monoclinic As1 Be2 Ge2 P3 (#5) by GGA-PBEsol (remark: without LO-TO splitting) -> highest Γ-point phonon frequency 610 cm⁻¹
rock-salt InAs, +2% (001) biaxial strain, out-of-plane dimension fixed by r2SCAN+SOC -> density of states N(E) averaged over approximately E_F ± 0.2 eV 0.568 states/eV per atom, ⟨v_F⟩ 7.475 10⁵ m/s, energy difference ΔE with respect to the unstrained lattice 9.884 meV atom⁻¹, mean biaxial stress (tension positive) 3.213 GPa
YLuPAsO8 (I-4m2) by HSE06+BSE (remark: doubtful) -> E_b (lowest direct exciton) 1.084 eV, n at 589 nm including e–h interaction 1.832
2H-WS2 (P63/mmc), +2% uniaxial strain along [1-100] by optB86b-vdW -> atomic volume 18 A^3/atom; vs expt.: unstrained WS2 (P63/mmc): volume = 17.68 Å³/atom (diffraction)